Formula  Symmetry  Case  Theory  Remark  Result  experimental value
LiAuCa  Cm, no. 8  -  HISS  -  density of states within about 0.4 eV of the Fermi level 0.387 states/eV per atom  -
MoTaB2  C2, no. 5  -  MS0  -  density of states within about 0.4 eV of the Fermi level 0.335 states/eV per atom  -
NiRhHgMg3  C2, no. 5  -  r²SCAN  -  density of states within about 0.4 eV of the Fermi level 0.416 states/eV per atom; shear modulus (Hill average) 28.54 GPa; Young's modulus (Hill average) 72.35 GPa; highest zone-centre vibration of the computed cell 318.5 cm⁻¹; energy of mixing from Mg4RhNi and Hg4RhNi in the I422 structure -35.27 meV/atom; Poisson's ratio (Hill average) 0.267  -
TiNi4Ga  C2/m  -  r2SCAN+rVV10  doubtful: the average over energy may be far from the value at the Fermi level itself, and can even change the other way  density of states within about 0.4 eV of the Fermi level 0.644 states/eV per atom  -
SnCo2Ti  I4/mmm, no. 139  -  DFT-LDA  -  density of states within about 0.4 eV of the Fermi level 0.832 states/eV per atom; spin polarisation near the Fermi level -14.80 %; largest spin moment on one atom 0.760 μB  SnCo2Ti (Fm-3m): ordered moment 1.03 μB (for Co, Moment per Co)
NbTiO4  I-4m2, no. 119  -  vdW-DF2  -  density of states within about 0.4 eV of the Fermi level 0.685 states/eV per atom; spin polarisation near the Fermi level 46.83 %; largest spin moment on one atom 0.480 μB  -
AgCdPt3  P2/m, no. 10  -  DFT-LDA  -  density of states within about 0.4 eV of the Fermi level 0.575 states/eV per atom; energy of mixing from Pt3Ag2 and Pt3Cd2 in the R-3m structure -40.53 meV/atom  -
MnHgSeTe  P3m1, no. 156  -  DFT-LDA  not the ground state  density of states within about 0.4 eV of the Fermi level 0.419 states/eV per atom; spin polarisation near the Fermi level -64.30 %; largest spin moment on one atom 4.243 μB  -
RuMgO4  Pnc2, no. 30  +1.6% (001) biaxial strain, out-of-plane dimension fixed  r2SCAN-L  -  density of states within about 0.4 eV of the Fermi level 0.677 states/eV per atom; energy relative to the unstrained cell 5.110 meV/atom; mean in-plane stress, positive in tension 5.183 GPa  -
Ir3Ru3Ti3CdMg2  Imm2, no. 44  -  r²SCAN  -  density of states within about 0.4 eV of the Fermi level 0.676 states/eV per atom; highest zone-centre vibration of the computed cell 345.5 cm⁻¹; energy of mixing from MgTiRuIr and CdTiRuIr in the F-43m structure -2.398 meV/atom  -
MoTiW2Se8  Pmm2, no. 25  -  r2SCAN+rVV10  -  density of states within about 0.4 eV of the Fermi level 0.293 states/eV per atom  -
Ti4NbZr3Ge4  Amm2, no. 38  -  r²SCAN  -  density of states within about 0.4 eV of the Fermi level 0.812 states/eV per atom; highest zone-centre vibration of the computed cell 335.7 cm⁻¹; energy of mixing from NbTiGe and ZrTiGe in the I4/mmm structure -0.743 meV/atom  -